Simulation summary

Crystal; Symmetry; Case; Method; Cell volume per atom [Å³ per atom]; experimental value
beta-tetraphosphorus pentasulfide; -; external pressure of 3 GPa; rev-vdW-DF2; 20; P4S5 (P21/m) at ambient pressure: volume 23.20 Å³/atom (diffraction)
Hg3Bi2S2Cl8; C2/m; -; PBE+D3(BJ); 27; volume 26.40 Å³/atom (293 K, diffraction)
Ga4NP2As; Amm2; at 8 GPa; PET-MAD-S 1.6 (machine-learned potential); 17; -
FePt2Ni; P4/mmm; -; GGA-PBEsol; 13; -
Ba2YGaTe5; Cmc2_1; -3.6% uniaxial strain parallel to [001]; CHGNet 0.3.0+D3(BJ) (machine-learned potential); 34; unstrained Ba2YGaTe5 (Cmc21): volume 34.73 Å³/atom (153 K, diffraction)
Ba2ZrTiO6; P4/mmm; +1.6% uniaxial strain parallel to [110]; rigid-ion Morse (force field); 14; -
In3Al2P3As2; Cm; +0.75% biaxial strain in the (001) plane; GGA-PBEsol; 24; -
Cs2Co2Zn4O7; P4_2/mnm; -; PBE+U; 15; -